Computed values

compound; space group; case; functional; computed band gap Eg [eV]; measured
tin monosulfide (SnS); P2_12_12_1; (001) slab, 19.4 Å film; MS0; 0.70; bulk SnS (Pnma): band gap = 1.07 eV
Hf2CuGe; P21/m; (100) surface, 9.9 Å film; HSEsol; 0.00; -
ScYAsBi; R3m; -; HSE06; 0.00; -
Ca6Zn5Sn; Immm; (100) slab, 7.7 Å film; HSE06; 0.00; -
NiS2; Pnnm; -; PBEsol; 0.00; NiS2 (cubic pyrite, Pa-3): band gap = 0.5 eV (optical spectroscopy)
Ca2LaBiO6; R-3; (11-20) slab, 6.0 Å film; HISS+SOC; 3.66; -
TiMoAl2; Imm2; (010) slab, 8.4 Å film; HSE06; 0.00; -
LaPdGe2; Cmcm; (001) surface, 4.4 Å film; HSE06; 0.00; -
CsAlTe2; I4/mcm; (100) slab, 4.5 Å film; HSE06; 3.08; -
Fr2NaAlCl6; Fm-3m; (110) slab, 7.3 Å film; HSE06; 5.14; -
YInS2; R3m; -; HSE06; 1.31; -
SrPdIn4; Cmcm; -; PBEsol; 0.00; -
Li2CaMgBr6; R3; -; GW (G0W0@HSE06); 7.06; -
Zn2CdHg2Se2Te3; P1; -; SOGGA11-X; 2.38; -
V3W3Mo2; Immm; (100) slab, 7.7 Å film; PBEsol; 0.00; -
silicon (Si); P2_1/m; -; HSE06; 0.78; Si (adamantine, Fd-3m): band gap = 1.12 eV (300 K)